DFT results

According to LAK, lanthanum scandate [R3̄c] has a volume of 13.7 Å^3/atom. Experimentally, LaScO3 (Pnma) has a volume of 13.31 Å³/atom (diffraction). According to HSE06, the point defect V_Ge× in germanium [P3̄m1] (+1.5% biaxial strain in the (0001) plane, 36-atom supercell) has a total magnetic moment per cell of 0.000 μ_B and a largest single-site spin moment (m_max) of 0.000 μ_B. At the PBEsol level, the (100) surface of CoNiGeSi [P21] (4.5 Å film) shows an average DOS within approximately ±0.2 eV of the Fermi level of 0.616 states/eV per atom. According to PBEsol, a (110)-oriented alpha-copper indium diselenide surface (4.1 Å thick layer) has an ionization potential of 5.35 eV. When CuInSe2 (I-42d) is measured, the ionisation energy is 5.65 eV (single crystal, (011) face, photoelectron spectroscopy). At the PBEsol level, GeSiO4 [P21] shows a computed E_gap of 3.95 eV. At the PBEsol level, the (100) surface of D022 VPt3 [I4/mmm] (5.8 Å film) shows a surface energy σ of 2.65 J/m². At the PBEsol level, the point defect Pb_Ag in CsAgO [I4/mmm] (x_Pb = 25%) shows a unit cell dimension a of 10.50 Å, a c of 6.024 Å, an average of the 2 shortest interatomic distances from the doping site of 2.197 Å and a ΔV_atom/V_atom of 5.218 %. At the PBEsol level, the point defect Ag_Cu (site 2 of 2) in Cu₃CdAl₈ [Cmmm] (on 1 of 6 sublattice sites) shows a unit cell dimension a of 8.219 Å, a unit-cell edge length b of 12.11 Å, a c of 4.102 Å, an average of the 8 shortest interatomic distances from the doping site of 2.597 Å and a ΔV_atom/V_atom of 1.931 %.